| Compound | Symmetry | System | Method | Cell volume per atom [Å³/atom] | expt. |
|---|---|---|---|---|---|
| MgAl | P4/mmm | - | MACE-MPA-0 (machine-learned potential) | 19.4 | - |
| AgIn | P-6m2 | +2.25% uniaxial strain along [11-20] | RPBE | 22.5 | - |
| Sr₂TiN₂Br₂ | I4/mmm | external pressure of 20 GPa | PBEsol | 15.8 | - |
| Ca2CuO2Cl2 | I4/mmm | - | PBEsol | 15.7 | volume = 15.99 Å³/atom (diffraction) |
| Pb₂ZrTiO₆ | P4mm | - | PBE | 14.4 | - |
| WMoSe3Te | P3m1 | -1.5% uniaxial strain along [1-100] | PET-OMat-S+D3(BJ) (machine-learned potential) | 20.7 | - |
| NaBa₂LaTi₄O₁₂ | P4/mmm | - | PBE | 12.4 | - |
| gamma-AgI | - | (001)-plane biaxial strain: +1.5% | PET-OMAD-S (machine-learned potential) | 33.9 | unstrained AgI (F-43m): volume = 34.31 Å³/atom (diffraction) |
| La2AgPbSb4 | P-4m2 | - | PET-OMAD-S (machine-learned potential) | 27.2 | - |
| LaIr2 | Fd-3m | +1.2% uniaxial strain along [110] | PBEsol | 18.7 | unstrained LaIr2 (Fd-3m): volume = 18.92 Å³/atom (diffraction) |
| Ba₄BiSb | I4mm | (001)-plane biaxial strain: -1.6% | LDA | 39.2 | - |
| MnRh₂Lu | Fm-3m | - | vdW-DF-C09 | 15.8 | - |
| NiAs-type PtSn | - | ε_[1-100] = -1%, uniaxial | PBEsol | 20.0 | unstrained PtSn (P63/mmc): volume = 19.81 Å³/atom (diffraction) |
| Ni2AlAs | Pmn21 | +1.6% biaxial strain in the (001) plane | LDA | 12.7 | - |
| Nb₆NiZn | Pm-3 | - | PBEsol | 16.2 | - |
| IrMoO₅ | Amm2 | (001)-plane biaxial strain: +0.8% | PBE | 13.4 | - |
| Fe₂Co₃Pt | Cmmm | (001)-plane biaxial strain: -1% | PET-OMat-S (machine-learned potential) | 12.2 | - |
| Pb2BiNbO6 | P4/mmm | - | PET-OMat-S (machine-learned potential) | 15.8 | - |
| WGeSi | Cm | +2% uniaxial strain along [010] | PBEsol | 14.4 | - |
| PbSrZr₂O₆ | P4/mmm | external pressure of 6 GPa | PBE | 14.1 | - |
| Al2AsSb | P-4m2 | - | PBEsol | 20.5 | - |
| In2BSbAs2 | Imm2 | - | PBEsol | 24.3 | - |
| CoPt₃Cu₂ | P3m1 | (11-20)-plane biaxial strain: -4.5% | PBEsol | 12.8 | - |
| wurtzite CdSe | - | - | MACE-MPA-0 (machine-learned potential) | 30.3 | volume = 28.05 Å³/atom (diffraction) |